DFT results

* Mo1 Si4 Ti2 Zr1 (space group Pm): optPBE-vdW average volume per atom 15.6 Å3/atom
* Ba5 Ca1 (space group P4/mmm): r2SCAN average volume per atom 61.5 Å3/atom
* Ti2Mo2Ru (space group I4/mmm): PBEsol average volume per atom 14.8 Å3/atom
* zinc blende mercury(II) telluride: HSE06 average volume per atom 35.4 Å3/atom; vs experiment: volume = 33.70 Å³/atom (diffraction)
* Al1 Ru3 Ta4 (space group P4/mmm): r2SCAN average volume per atom 16.1 Å3/atom
* Li1 Na1 Pb1 Se4 Zn1 (space group Pc): r2SCAN+rVV10+SOC average volume per atom 27.2 Å3/atom
* S1 Se1 Si1 (space group P2_1/c): BEEF-vdW average volume per atom 28.1 Å3/atom
* Ni5 Sc1 (space group F-43m), +1.6% biaxial strain in the (111) plane: PET-OMAD-S (machine-learned potential) average volume per atom 12.1 Å3/atom; vs experiment: unstrained Ni5 Sc1 (P6/mmm): volume = 12.34 Å³/atom (diffraction)
* Mo1 N1 Ta1 (space group P4/nmm): HSE06 average volume per atom 12.2 Å3/atom; vs experiment: volume = 12.34 Å³/atom (diffraction)
* Ba4 Cu1 (space group Pm-3m): SG4 average volume per atom 51.8 Å3/atom
* Ge2 Mo3 Si1 Ti3 (space group P-62m): r2SCAN-L average volume per atom 15.5 Å3/atom
* Ag2 Cl6 K1 Y1 (space group R-3): LDA average volume per atom 27.1 Å3/atom
* Ag2 Cu1 In1 (space group I4/mmm): r2SCAN average volume per atom 16.9 Å3/atom
* Cd2 S2 Se1 Te1 Zn2 (space group Cm): HISS average volume per atom 25.2 Å3/atom
* Al3 As2 P1 (space group P3m1): GFN1-xTB (tight binding) average volume per atom 21.5 Å3/atom
* Br1 Cs2 F4 O1 Ta1 (space group I4mm): r2SCAN average volume per atom 25.4 Å3/atom
* AgCuCdSnSeS3 (space group P1), -3% biaxial strain in the (010) plane: PBEsol average volume per atom 22.4 Å3/atom
* Ag1 Cu2 Ni1 (space group P2/m): PBEsol average volume per atom 12.5 Å3/atom
* Sr1 Zn3 (space group R-3m): PBEsol average volume per atom 21.9 Å3/atom
* SrTiF6 (space group R-3m), -2.25% biaxial strain in the (0001) plane: r2SCAN average volume per atom 12.5 Å3/atom
* Nb2 Pd1 S4 Se1 Te1 (space group Cm): r2SCAN+D3(BJ) average volume per atom 21.0 Å3/atom
* 10H-zinc(II) sulfide: Stillinger-Weber (force field) average volume per atom 19.7 Å3/atom; vs experiment: volume = 19.76 Å³/atom (10-layer polytype, diffraction)
* Pd3 Si2 (space group R-3m): r2SCAN+SOC average volume per atom 14.3 Å3/atom
* Hf6 In1 N2 Sc1 (space group Amm2): PBEsol average volume per atom 17.8 Å3/atom